{"compound": "MnGa", "space_group": "P4/mmm", "system": "keeping the TiGa lattice", "method": "DFT-r2SCAN", "calculated band-gap energy [eV]": 0.00}
{"compound": "MnFe5Co", "space_group": "Cm", "method": "SevenNet-l3i5 (machine-learned potential)", "remark": "without LO-TO splitting", "top zone-centre optical mode [1/cm]": 256}
{"compound": "TaMo2CN2", "space_group": "Cm", "system": "+1.6% equibiaxial strain in (100), other strain components zero", "method": "DFT-PBEsol", "electronic density of states near the Fermi level (within about 0.2 eV) [states/eV per atom]": 0.303, "elastic strain energy [meV per atom]": 13.40, "⟨σ∥⟩ (tension positive) [GPa]": 12.79}
{"compound": "niobium phosphide (NbP)", "space_group": "I41md", "system": "under uniaxial strain of -2% in the [110] direction", "method": "PET-OMAD-S (machine-learned potential)", "cell volume per atom [Å3/atom]": 15.4}
{"compound": "TiW2TaSi4", "space_group": "Pmm2", "method": "DFT-PBE", "unit-cell edge length a [Å]": 3.020, "b-axis lattice constant [Å]": 7.754, "c [Å]": 5.212, "ρ_calc [g cm⁻³]": 9.646, "average nearest-neighbor distance [Å]": 2.578}
{"compound": "potassium tantalate (KTaO3)", "space_group": "Pm-3m", "method": "GW (G₀W₀@LDA)", "calculated minimum direct band gap [eV]": 4.308, "expt.": "smallest direct gap = 4.35 eV (single crystal, spectroscopic ellipsometry)"}
{"compound": "CdI2-type hafnium diselenide", "system": "-2% (0001) biaxial strain", "method": "PBE+D3(BJ)", "remark": "without LO-TO splitting", "top zone-centre optical mode [1/cm]": 229}
{"compound": "ordered CdIn1.5Ga0.5O4", "space_group": "R-3m", "system": "+1.6% (0001) biaxial strain", "method": "HSE06@PBE", "calculated minimum direct band gap [eV]": 2.239}
{"compound": "Li2ZnTiH8", "space_group": "P-1", "system": "under uniaxial strain of -1.5% in the [001] direction", "method": "PET-OMat-S (machine-learned potential)", "remark": "doubtful: it relaxed to a cell whose proportions differ from the given one's by over 8%", "elastic strain energy [meV per atom]": 0.049, "tension-positive uniaxial stress [GPa]": -0.222}
{"compound": "zirconium nitride (ZrN)", "space_group": "Fm-3m", "system": "keeping the InN lattice", "method": "PET-OMat-S (machine-learned potential)", "B0 [GPa]": 172, "expt.": "unstrained ZrN (Fm-3m): bulk modulus = 216 GPa (single crystal, from measured single-crystal elastic constants)"}
{"compound": "Ti6AlSiC4", "space_group": "P-6m2", "system": "+3% (0001) biaxial strain", "method": "DFT-PBEsol", "elastic strain energy [meV per atom]": 26.32, "⟨σ∥⟩ (tension positive) [GPa]": 11.25}
{"compound": "YAlP2", "space_group": "P3m1", "system": "keeping the InAlP2 lattice", "method": "PET-OMat-S (machine-learned potential)", "elastic stiffness constant C11 [GPa]": 93.21, "elastic stiffness constant C12 [GPa]": 80.80, "elastic stiffness constant C13 [GPa]": 80.58, "elastic stiffness constant C33 [GPa]": 112.6, "elastic stiffness constant C44 [GPa]": -25.44}
{"compound": "Cu3TaAs2I2", "space_group": "Cc", "method": "DFT-PBEsol", "effective mass of electrons [mₑ]": 1.28}
{"compound": "TaGeSi", "space_group": "Fdd2", "method": "DFT-PBEsol", "cell volume per atom [Å3/atom]": 15.1}
{"compound": "high quartz (silica)", "method": "HSE06@PBE", "calculated band-gap energy [eV]": 7.36, "expt.": "SiO2 (phase not stated): band gap = 9.0 eV (indirect)"}
{"compound": "ordered TiS1.25Te0.25Se0.5", "space_group": "Cm", "method": "DFT-r2SCAN", "average nearest-neighbor distance at the 6-coordinate Ti site [Å]": 2.507}